DFT results

| Formula | Space group | System | Functional | Remark | Result | expt. |
|---|---|---|---|---|---|---|
| rhombohedral KLa3Te4 | #166 | - | r²SCAN | - | formation energy -1.79 eV per atom | - |
| triclinic MgAlSi10BO24 | #1 | - | r²SCAN | - | net magnetic moment 0.00 μB per atom | - |
| Pd2In3 | P-3m1 | - | r²SCAN | - | formation energy -0.56 eV per atom | formation enthalpy = -285 kJ/mol (300 K, high-temperature direct drop calorimetry) |
| orthorhombic BaY3Pt4 | #59 | - | r²SCAN | - | surface energy of the lowest termination of the easiest face 0.21 J/m²; work function of the lowest termination of the easiest face 1.78 eV | - |
| rhombohedral LaBi7Sc7SbO24 | #146 | neutral Bi monovacancy | r²SCAN | - | change of the net moment by a vacancy 1 μB | - |
| tetragonal Zr5AgHg2 | #132 | - | PBEsol | - | calculated band gap 0.00 eV | - |
| Zr36Ni11N12Po | Pmm2 | - | r²SCAN | - | formation energy -1.03 eV per atom | - |
| orthorhombic TaNiTe2 | #53 | - | r²SCAN | - | shear modulus 15 GPa; Young's modulus 40 GPa | - |
| trigonal Sc3Hf2B4N3 | #156 | - | r²SCAN | - | formation energy -1.58 eV per atom | - |
| (0001)-oriented rhombohedral Li6Ta7N14 surface | #148 | slab: large | r²SCAN | - | adsorption energy of O by r2SCAN 1.13 eV | - |
| cubic Zr3Pt | #223 | - | r²SCAN | - | net magnetic moment 0.00 μB per atom | - |
| tetragonal CaCoRuSi2 | #129 | - | r²SCAN | - | mean energy of a set of vacancies 2.32 eV | - |
| beta-tellurium(IV) oxide | #61 | - | r2SCAN+D4 | - | shear modulus 19 GPa; Young's modulus 48 GPa | TeO2 (amorphous): Young's modulus = 50.7 GPa (298 K, ultrasonic); TeO2 (paratellurite, P41212): shear modulus = 19 GPa (298 K, isotropic average) |
| Sc2TeO6 | P321 | (11-21) surface | r²SCAN | - | surface energy 1.31 J/m² | - |
| orthorhombic CuZrTiO5 | #19 | - | r2SCAN+U+rVV10 | - | density 5.34 g/cm³; energy above competing phases 26 meV/atom | - |
| Hg2ZnS3 | Cmc21 | - | r²SCAN | - | shear modulus 20 GPa; Young's modulus 55 GPa | - |
| monoclinic VO2F (vanadium dioxide fluoride) | #14 | (101) slab | r2SCAN+U+rVV10 | - | surface energy 0.27 J/m² | - |
| Tm3B5O12 | Pmna | - | r²SCAN | - | formation energy -3.22 eV per atom | - |
| (100)-oriented orthorhombic CoNiSn3 surface | #58 | - | r²SCAN | on (100), S next to Sn, H to Ni | barrier to splitting adsorbed H2S in r2SCAN 0.41 eV; barrier to splitting gaseous H2S in r2SCAN 0.26 eV; energy of H2S's fragments side by side in r2SCAN -0.57 eV; transition-state energy for splitting H2S in r2SCAN 0.26 eV | - |
| monoclinic Bi2Mg8O11 | #4 | - | r2SCAN+U | - | shear modulus 74 GPa; Young's modulus 178 GPa | - |
| triclinic MnSc4Cr5ReO28 | #1 | - | r2SCAN+rVV10 | - | calculated least direct gap 2.22 eV | - |
| cubic Bi3Co3O11 | #201 | - | r²SCAN | - | formation energy -1.18 eV per atom | - |
| (2-1-12)-oriented trigonal Hf10Ge7 surface | #162 | - | r²SCAN | - | surface energy 1.70 J/m² | - |
| (01-12)-oriented rhombohedral PdGe23N32 surface | #166 | - | r²SCAN | - | surface energy 2.29 J/m² | - |
| Sc2Hf4Pd16Si7 | P4/mmm | - | LDA | - | volume 14.8 Å³ per atom | - |
| (001)-oriented monoclinic NaLuP2S6 surface | #5 | - | r2SCAN+rVV10 | - | semilocal ionisation energy 6.98 eV; semilocal electron affinity 4.04 eV | - |
| (010)-oriented monoclinic Zn2WO4 surface | #15 | - | r2SCAN+U | - | adsorption energy of H on an anion 0.25 eV | - |
| kyanite (Al2SiO5) | - | - | r²SCAN | - | bulk modulus 192 GPa | bulk modulus = 193 GPa (kyanite, with K' = 4) |
| trigonal CuNi3Te8 | #164 | - | r2SCAN+rVV10 | - | density 7.68 g/cm³; energy above competing phases 14 meV/atom; cohesive energy 3.42 eV/atom; states at Fermi level 0.46 per eV per atom | - |
| trigonal B3AsP2 | #156 | - | r²SCAN | - | volume 12.3 Å³ per atom | - |
| (110)-oriented orthorhombic ordered BeTe0.5Se0.5 surface | #29 | - | r2SCAN+rVV10 | - | surface energy 0.63 J/m² | - |
| Zn2Sn5Te8 | R-3m | - | r²SCAN | - | density 6.06 g/cm³; energy above competing phases 48 meV/atom; cohesive energy 2.78 eV/atom; states at Fermi level 0.43 per eV per atom | - |